DFT results

When ordered PbS<sub>0.25</sub>Se<sub>0.75</sub> in P4/mmm is calculated with r²SCAN+rVV10, the calculated energy gap is 0.44 eV.

When the hexagonal CdTe(11-20) surface (9.3 Å film) is calculated with HSE06@PBE, the calculated energy gap is 2.21 eV. When CdTe (P63mc) is measured, the band gap is 1.47 eV (film, UV-Vis absorption).

We ran DFT-LDA on a sheet of tetradymite (Bi2Te2S) in R-3m (1 layer) and found that its calculated energy gap is 0.91 eV. As measured, bulk Bi2Te2S (R-3m) has a band gap of 0.22 eV (polycrystal, from the Seebeck coefficient against temperature).

When ordered Si<sub>0.5</sub>Ge<sub>0.5</sub> in Imm2 is calculated with GFN1-xTB (tight binding), the calculated energy gap is 0.27 eV. In the lab, Si0.5Ge0.5 (alloy, amorphous) shows an optical gap of 1.43 eV (film, hydrogenated a-Si,Ge:H, about 50 at.% Ge, magnetron sputtered, Tauc plot).